DFT results

Crystal & Space group & Method & Result & measured \\
\hline
BiO(IO₃) & Pca2₁, orthorhombic & HSE06 hybrid DFT & cell volume per atom 15.1 Å³ per atom & volume = 14.96 Å³/atom (296 K, diffraction) \\
Sr₂YNbO₆ & P2₁/c, monoclinic & HSE06 hybrid DFT & ion-clamped dielectric constant 3.99 & - \\
BaB₆ & Pm3̄m, cubic & r2SCANh & cell parameter a 4.264 Å & a = 4.28 Å (CaB6 type, X-ray diffraction) \\
CaTa4O11 & P6322 & B3LYP & computed minimum direct band gap 5.44 eV & band gap = 4.4 eV (powder) \\
KAg₂SbS₄ & I4̄2m, tetragonal & MS2 & E_f -0.38 eV per atom & - \\
Be₄B & P4/nmm, tetragonal & optB86b-vdW & orientation-averaged shear modulus G 149 GPa; Young's modulus (isotropic average) 329 GPa; polycrystalline Poisson's ratio ν 0.103; c11 370 GPa; c12 -13.3 GPa; c13 56.9 GPa & shear modulus = 135 GPa (ceramic, contains BeO and BeB2 impurities, some porosity), Poisson's ratio = 0.094 (ceramic, 1.5% voids) \\
cubic Laves phase HfZn₂ & - & r2SCAN meta-GGA & cell parameter a 7.287 Å & a = 7.32 Å (experimental value quoted from Drašner and Blažina) \\
cubic BaTiO3 & Pm-3m & LAK & cell volume per atom 13.1 Å³ per atom & volume = 12.87 Å³/atom (diffraction) \\